RbKSiTeS2 (C2/m, monoclinic) / HSE06 / calculated direct band gap: 3.09 eV / calculated band gap including spin-orbit coupling: 2.95 eV / calculated lowest direct bandgap including spin-orbit interaction: 2.95 eV
TlCrGeCl6 (P312, trigonal) / HSE06 / calculated direct band gap: 2.62 eV / calculated band gap including spin-orbit coupling: 2.53 eV
Ag(BF4)F (P4/n, tetragonal) / HSE06 / calculated direct band gap: 2.90 eV
CeSmO2Cl2 (P4mm, tetragonal) / HSE06 (remark: 4f levels left out) / calculated direct band gap: 3.43 eV
Bi3SbO7 (C222_1, orthorhombic) / HSE06 / calculated direct band gap: 3.43 eV / calculated band gap including spin-orbit coupling: 2.73 eV / calculated lowest direct bandgap including spin-orbit interaction: 2.85 eV; vs expt.: Bi3SbO7 (P-1): band gap = 2.71 eV (powder, UV-vis diffuse reflectance)
ordered Hf0.5Ti0.5O2 (P2/c, monoclinic) / GW (G0W0@r²SCAN) / calculated direct band gap: 5.37 eV / spectral weight of the quasiparticle peak at the VBM: 0.76 / quasiparticle residue at the bottom of the conduction band: 0.75 / calculated band gap including spin-orbit coupling: 5.10 eV / calculated lowest direct bandgap including spin-orbit interaction: 5.36 eV; vs expt.: Hf0.5Ti0.5O2 (orthorhombic, Pbcn): optical gap = 3.42 eV (film, annealed, indirect allowed transition, XPS Hf:Ti 0.38:0.62, optical absorption)
Sr2MnSi2O7 (P-421m) / HSE06 / calculated direct band gap: 4.40 eV
C10H18CuN4O14P4 (P-1, triclinic) / r²SCAN+rVV10 / calculated direct band gap: 2.16 eV
BaInOsO6 (barium indium osmium oxide) (P312, trigonal) / HSE06 / calculated direct band gap: 1.47 eV
Hf(AsO4)F (C2/m, monoclinic) / HSE06 / calculated direct band gap: 6.85 eV / calculated band gap including spin-orbit coupling: 6.80 eV / calculated lowest direct bandgap including spin-orbit interaction: 6.85 eV
C3H4N4O2 (P2_1/c, monoclinic) / HSE06 / calculated direct band gap: 6.33 eV / calculated band gap including spin-orbit coupling: 6.33 eV
Tl3SeI (P6_3/mmc, hexagonal) / HSE06 / calculated direct band gap: 1.51 eV / calculated band gap including spin-orbit coupling: 1.28 eV / calculated lowest direct bandgap including spin-orbit interaction: 1.28 eV